Q: What does r2SCANh give for Y2O2(O2) in C2/m?
A: The calculated band gap is 5.40 eV.

Task: estimate the DD-RSH-CAM with spin-orbit coupling result for chalcopyrite ZnSiAs2 in I-42d.
Answer: calculated band gap 1.70 eV
Experimentally, ZnSiAs2 (I-42d) has a band gap of 1.7 eV.

Q: What does HSE06 give for chalcopyrite AgAlTe2?
A: The calculated band gap is 2.06 eV.
In experiments on AgAlTe2 (I-42d), the band gap is 2.27 eV (chalcopyrite, 300 K).

Q: What does HSE06 give for Ga2Te2Se in Cc?
A: The calculated band gap is 2.05 eV.
As measured, Ga2Te2Se (defect zincblende, vacancies without long-range order, F-43m) has a band gap of 1.27 eV (optical transmission and reflectance).

Q: What does r2SCAN give for VSeBr in I-4m2?
A: The calculated band gap is 0.79 eV.

Task: estimate the HSE06 result for Y2Te3 in Fddd.
Answer: calculated band gap 1.17 eV

Task: estimate the r2SCAN result for Fe6AlB2 in Immm.
Answer: calculated band gap 0.00 eV

Task: estimate the HSE06 result for antifluorite Rb2O in Fm-3m.
Answer: calculated band gap 2.78 eV

Q: What does an optimally tuned hybrid with spin-orbit coupling give for SrNb2O4 in Pbcm?
A: The calculated band gap is 1.81 eV.

Task: estimate the r2SCAN result for HfTe4 in P21/m.
Answer: calculated band gap 0.45 eV

Task: estimate the HSE06 result for Sn3Se4 in R-3m.
Answer: calculated band gap 0.00 eV

Q: What does evGW0 give for Cd4ZnTe5 in R3m?
A: The calculated band gap is 1.79 eV.
In the lab, Cd4ZnTe5 (alloy, F-43m) shows a band gap of 1.57 eV (300 K, optical transmission cut-on).

Task: estimate the DD-RSH-CAM with spin-orbit coupling result for ZnIn2SnP4 in I-4.
Answer: calculated band gap 1.50 eV

Q: What does r2SCAN0 give for BaZnGaF7 in P21/c?
A: The calculated band gap is 8.80 eV.

Q: What does DD-r2SCANH with spin-orbit coupling give for Sr2ZnS3 in Pnma?
A: The calculated band gap is 3.99 eV.

Task: estimate the r2SCAN+rVV10 result for Cd2Zn2Te3Se in C2.
Answer: calculated band gap 1.31 eV